Compound, Space group, Case, observed, Method, Remark, Result
monoclinic AlPSe3, "C2/m, no. 12", -, -, MN12-SX, -, calculated widest gap near the Fermi level 1.751 eV; calculated gap between filled and empty levels 1.751 eV
orthorhombic CrAlSe3, "Cmc21, no. 36", "neutral Cr interstitial, 30-atom supercell", -, HSE, doubtful, calculated widest gap near the Fermi level 0.603 eV
monoclinic MgPb2Sn3Te6, "C2/m, no. 12", "Bi atom occupying a Sn lattice site (site 2 of 2), 16.7% Bi-doped", -, AM05, -, calculated widest gap near the Fermi level 0.391 eV; calculated gap between filled and empty levels 0.000 eV
hexagonal AuCoS2, "P63/mmc, no. 194", "Pb atom occupying a Co lattice site, 1/8 substitution", -, HSE, -, calculated widest gap near the Fermi level 0.413 eV; calculated gap between filled and empty levels 0.000 eV
rhombohedral CrV2MoO6, "R3, no. 146", "Al atom occupying a Mo lattice site, 1/4 substitution", -, GW (G0W0 from r2SCAN), not the ground state; doubtful, calculated widest gap near the Fermi level 0.821 eV; calculated gap between filled and empty levels 0.821 eV
lead diiodide, -, 2D sheet, -, GGA-PBEsol, -, calculated widest gap near the Fermi level 2.471 eV; calculated gap between filled and empty levels 2.471 eV
rhombohedral Zn3Ga2Se6, "R3, no. 146", "In atom occupying a Zn lattice site, 1/9 substitution", -, TM, -, calculated widest gap near the Fermi level 1.288 eV; calculated gap between filled and empty levels 0.000 eV
kesterite MgCu2SnSe4, -, "S atom occupying a Se lattice site, 1/16 substitution", -, r²SCAN, -, calculated widest gap near the Fermi level 0.291 eV; calculated gap between filled and empty levels 0.291 eV
coesite (silicon dioxide), "C2/c, no. 15", "Ge atom occupying a Si lattice site (site 1 of 2), 1/8 substitution", "undoped SiO2 (α-quartz, P3121): band gap = 8.9 eV", HSE, -, calculated widest gap near the Fermi level 7.099 eV; calculated gap between filled and empty levels 7.099 eV
cadmium tin diphosphide chalcopyrite, -, -, "band gap = 1.17 eV (chalcopyrite, 298 K, direct)", LDA+U, -, calculated widest gap near the Fermi level 0.349 eV; calculated gap between filled and empty levels 0.349 eV
hexagonal WMo3Se6Te2, "P-6m2, no. 187", "neutral interstitial Xe, 36-atom supercell", -, HSE, -, calculated widest gap near the Fermi level 0.509 eV; calculated gap between filled and empty levels 0.509 eV
Ba2V3O9, P21, "Ta substituting for V (site 2 of 3), 1 in 6", -, HSE, doubtful, calculated widest gap near the Fermi level 3.030 eV
orthorhombic P4N6O, "Pnnm, no. 58", "Ge atom occupying a P lattice site (next to 4 N), 1/16 substitution", -, r²SCAN, -, calculated widest gap near the Fermi level 4.869 eV; calculated gap between filled and empty levels 0.045 eV
orthorhombic copper metagermanate, -, "Nb atom occupying a Ge lattice site, 1/6 substitution", "undoped CuGeO3 (orthorhombic chain germanate, Pmma): band gap = 3.5 eV (optical absorption)", HSE12s, "not the ground state; doubtful: the moment doesn't fit the electron count, so bands are partly filled on this k-mesh", calculated widest gap near the Fermi level 4.107 eV; calculated gap between filled and empty levels 0.000 eV; net spin moment of the cell 5.5 μB; largest spin moment on one atom 0.833 μB
SrCaMgPSb, Cc, -, -, HSE, -, calculated widest gap near the Fermi level 1.493 eV; calculated gap between filled and empty levels 1.493 eV
rhombohedral Zn3S2Te, "R3m, no. 160", "neutral interstitial O, 24-atom supercell", -, PBEsol+D3(BJ), -, calculated widest gap near the Fermi level 0.332 eV; calculated gap between filled and empty levels 0.332 eV
niobium trisulphide-I, -, "Si atom occupying a S lattice site (site 4 of 6), 1/24 substitution", undoped NbS3 (P-1): band gap = 1.0 eV (photoconduction edge), r2SCAN+rVV10, -, calculated widest gap near the Fermi level 0.376 eV; calculated gap between filled and empty levels 0.376 eV
ScBi3S6, R-3, "P substituting for S (site 2 of 2), 1 in 24", -, HSE, -, calculated widest gap near the Fermi level 1.204 eV; calculated gap between filled and empty levels 1.036 eV; net spin moment of the cell 1 μB; largest spin moment on one atom 0.463 μB
cubic titanium orthosilicate, "F-43m, no. 216", -, -, rSCAN, -, calculated widest gap near the Fermi level 4.699 eV; calculated gap between filled and empty levels 4.699 eV
titanium(II) bromide, -, 2D sheet, -, TASK, -, calculated widest gap near the Fermi level 0.451 eV; calculated gap between filled and empty levels 0.451 eV
rhombohedral Lu2C3N6, "R32, no. 155", -, -, DD-RSH-CAM, -, calculated widest gap near the Fermi level 6.336 eV; calculated gap between filled and empty levels 6.336 eV
orthorhombic magnesium orthovanadate, "Cmce, no. 64", "W atom occupying a Mg lattice site (site 1 of 2), 1/6 substitution", "undoped Mg3V2O8 (Cmce): optical gap = 3.85 eV (fundamental absorption boundary, optical absorption)", WC, -, calculated widest gap near the Fermi level 2.060 eV; calculated gap between filled and empty levels 0.000 eV
monoclinic dibarium titanate, "P21/c, no. 14", -, -, SOGGA, -, calculated widest gap near the Fermi level 4.170 eV; calculated gap between filled and empty levels 4.170 eV
trigonal SnGeS2Se2, "P3m1, no. 156", "neutral Se-on-S antisite (next to 3 Ge), 24-atom supercell", -, r2SCAN+D3(BJ), -, calculated widest gap near the Fermi level 0.344 eV; calculated gap between filled and empty levels 0.344 eV